Simulation summary

According to PET-OMat-S (machine-learned potential), Ca3Sn (P63/m) has a volume of 32 Å³/atom.
At the LDA level, the Pd_Be defect in orthorhombic BeSiN2 (1 in 8) shows a computed widest gap near the Fermi level of 3.161 eV and a computed gap between filled and empty levels of 0.000 eV.
According to r2SCAN+rVV10, Mo3RuCo2Si3 (P3m1) has a density of states within about 0.2 eV of the Fermi level of 0.593 states/eV per atom.
According to MS1, the neutral Mg_i defect in Ba2Mg3Al (R-3m) (24-atom cell, from the pure elements) (remark: doubtful: it includes the strain energy of another functional's geometry) has a formation energy of 0.6 eV.
At the r²SCAN level, L12 Pt3Sn (Pm-3m) shows a volume of 16 Å³/atom. Experimentally, it has a volume of 16.00 Å³/atom (diffraction).
According to r2SCAN+rVV10, the Ru_Ca defect in CaF2 (Fm-3m) (1 in 8) (remark: doubtful: the run may have ended in a false, metastable or unconverged electronic or spin state) has a substitution energy of 9.4 eV.
At the r²SCAN level, the Te_Br defect in RbBrF2 (P63/mmc) (1 in 8) shows a lattice constant a of 4.571 Å, a lattice constant c of 11.97 Å and a change in volume per atom of 0.465 %.
At the HSE level, the (11-20) surface of Ga5NP3As (R3m) (3.8 Å film) shows an electron affinity of 3.3 eV.
According to GGA-PBEsol, a neutral Re interstitial in Re2SeTe3 (P-1) (36-atom cell) (remark: doubtful) has a net spin moment of the cell of 0.000 μB and a largest spin moment on one atom of 0.000 μB.
At the HSE level, the neutral Vac_Al defect (site 3 of 4) in Sc3InAl4N8 (Pm) (48-atom cell) shows a mean outward shift of the defect site's first shell of neighbours of 0.259 Å and a largest shift of a host atom of 0.302 Å.
According to r²SCAN, MgZn2Se3 (1 0 0) (I-4m2) (4.0 Å film) has a surface energy of 0.4 J/m2.
At the r²SCAN level, a (110) slab of La5CS4 (about 13 Å thick ({210} on the underlying cubic axes), with Gd for the outermost La) shows a net magnetic moment of 0.7 μB/atom.
According to HSE, Mg3Y2Au4 (10-10) (P-3m1) (8.2 Å film) (remark: doubtful: the cells may differ in a second way, such as a distortion that only some of them made, so their differences needn't come from the stated change) has a density of states within about 0.2 eV of the Fermi level of 0.479 states/eV per atom.
At the GGA-PBEsol level, CrTaC2 (P4/mmm) shows a longitudinal speed of sound in a polycrystal of 7.099 km/s, a transverse speed of sound in a polycrystal of 4.225 km/s and an elastic Debye temperature of 646.6 K.
At the PET-OMat-S (machine-learned potential) level, the neutral Ti_Te defect (next to 2 Ni and 2 Ti) in TiNi2Te3 (P21/m) (24-atom cell, from the pure elements) (remark: doubtful: it includes the strain energy of another functional's geometry) shows a formation energy of 2.7 eV.
At the MVS level, the neutral Mg_Ag defect (site 3 of 3) in MgAg3 (C2/m) (32-atom cell) shows a density of states within about 0.4 eV of the Fermi level of 0.267 states/eV per atom.